{"formula": "Ta3Cu2", "sg": "I4/mmm", "case": "P = 4 GPa", "xc": "optB88-vdW", "volume [Å³ per atom]": 15.6}
{"formula": "SrCaAg2Au2Si4", "sg": "C222", "xc": "MACE-MPA-0 (machine-learned potential)", "frequency of the lowest Γ-point optical mode (negative values denote imaginary frequencies) [cm-1]": 57.59}
{"formula": "Cs2AgTlCl2F4", "sg": "I4/mmm", "xc": "PBEsol", "directionally averaged hole effective mass (harmonic mean) [mₑ]": 0.988, "highest Γ-point phonon frequency of the simulation cell [cm-1]": 355.2}
{"formula": "Pb3Zn2Se5", "sg": "C2/m", "xc": "PBEsol", "remark": "doubtful: the gap is so narrow that the bands may be crossed or inverted", "calculated energy gap [eV]": 0.02}
{"formula": "MgZn3S2Se2", "sg": "C2", "xc": "r2SCAN", "relative permittivity ε_r (electronic contribution, averaged over directions)": 5.367, "direction-averaged n(0)": 2.317}
{"formula": "K2TeBr3Cl3", "sg": "Cm", "case": "fixed Rb2TeBr3Cl3 cell", "xc": "HSE12", "calculated energy gap [eV]": 3.50}
{"formula": "Sn2PbTe3", "sg": "P6322", "xc": "HSE06", "E_f [eV atom⁻¹]": -0.28}
{"formula": "MgSO4", "sg": "I41/amd", "xc": "r2SCAN", "volume [Å³ per atom]": 10.1, "expt.": "MgSO4 (Pnma): volume = 11.39 Å³/atom (300 K, diffraction)"}
{"formula": "RbZnSbCl6", "sg": "P312", "xc": "PET-OMAD-S+D3(BJ) (machine-learned potential)", "bulk modulus [GPa]": 18}
{"formula": "Ti3TeO5", "sg": "P31m", "xc": "r²SCAN+D3(BJ)-ATM", "volume [Å³ per atom]": 16.7}
{"formula": "MgLu2O4", "sg": "Imma", "xc": "PBEsol", "static ε_r": 11.8}
{"formula": "LiIBr2", "sg": "R-3m", "xc": "r2SCAN", "frequency of the lowest Γ-point optical mode (negative values denote imaginary frequencies) [cm-1]": 48.11}
{"formula": "PbHgSe2", "sg": "R3m", "xc": "LDA", "volume [Å³ per atom]": 30.2}
{"formula": "In3AlN4", "sg": "R3m", "xc": "evGW0@r²SCAN", "calculated minimum direct energy gap [eV]": 0.751}
{"formula": "In2SeBr4", "sg": "I4/mmm", "xc": "SCAN+rVV10", "E_f [eV atom⁻¹]": -0.60}
{"formula": "NiPt2Rh", "sg": "P4/mmm", "xc": "HSE06", "calculated energy gap [eV]": 0.00}
{"formula": "In2Ga2N3As", "sg": "Pmm2", "case": "biaxial ε_∥ = +3.6%, (010) plane", "xc": "HSE06", "near-Fermi-level density of states (DOS, window half-width ≈ 0.2 eV) [states/eV per atom]": 0.082, "energy relative to the unstrained structure [meV atom⁻¹]": 28.91, "avg. in-plane stress (+ = tension) [GPa]": 7.877}
{"formula": "TiSiO4", "sg": "F-43m", "xc": "MACE-MPA-0 (machine-learned potential)", "volume [Å³ per atom]": 20.9}
{"formula": "TiAg2", "sg": "I4/mmm", "xc": "PBEsol", "magnetic moment [μ_B/atom]": 0.15}
{"formula": "Ga3AlP2Sb2", "sg": "P3m1", "case": "+2% uniaxial strain along [11-20], other dimensions held", "xc": "r2SCAN", "remark": "without LO-TO splitting", "highest Γ-point phonon frequency [cm-1]": 421}
{"formula": "Mg2Ge2P3Sb", "sg": "C2", "xc": "HISS+SOC", "effective mass of electrons [mₑ]": 0.28}
{"formula": "B2 MnPd", "case": "applied [110]–[001] shear of +1.8%", "xc": "rVV10", "remark": "not the ground state; doubtful", "average Fermi velocity [10⁵ m/s]": 4.781}
{"formula": "Li2Al2SeTe3", "sg": "C2", "xc": "PET-MAD-S 1.6 (machine-learned potential)", "volume [Å³ per atom]": 28.3}
{"formula": "Sr4Pt", "sg": "P2/m", "case": "fixed Ba4Pt cell", "xc": "HSE06", "remark": "without LO-TO splitting", "highest Γ-point phonon frequency [cm-1]": 112}